Task: estimate the DFT (PBEsol) result for CoLiNa2H6 (Fm-3m).
Answer: bulk modulus 44 GPa

Q: What does DFT (PBEsol) give for the (110) surface of pyrite-type PbO2 (Pa-3) (3.8 Å film)?
A: The ionization potential is 7.3 eV.

Q: What does r2SCAN meta-GGA give for CrP2 (chromium diphosphide) (C2/m)?
A: The lattice constant a is 8.131 Å, the lattice constant b is 3.008 Å, the lattice constant c is 7.055 Å, the density is 5.037 g/cm³, the mean distance to the nearest neighbour is 2.299 Å and the β of the conventional cell is 119.5 °.
Measurements on it find a = 8.213, b = 3.034, c = 7.098 Å (on the paper's own axes).

Q: What does r²SCAN+D3(BJ) give for C at the P position (site 1 of 2) in Ga6P5As (P31m) (1 in every 15 substituted) (remark: doubtful)?
A: The substitution energy is 2.8 eV.

Task: estimate the MACE-MPA-0 (machine-learned potential) result for CoIrGe4 (P4/mmm).
Answer: lowest optical phonon at the zone centre (negative if imaginary) 84.67 cm⁻¹

Task: estimate the HSE06+D3(BJ) result for a neutral Bi-site vacancy in BiN9 (P-1) (40 atoms/cell).
Answer: theoretical widest gap near the Fermi level 2.196 eV, theoretical gap between filled and empty levels 0.647 eV, net spin moment of the cell 3 μB and largest spin moment on one atom 0.241 μB

Task: estimate the r2SCAN meta-GGA result for the (101) surface of Ti5AlSb2 (I4/mcm) (9.2 Å film).
Answer: surface energy 1.7 J/m²

Q: What does r²SCAN+rVV10 give for PtSnS2Te2 (P3m1)?
A: The density of states within about 0.4 eV of the Fermi level is 0.243 states/eV per atom.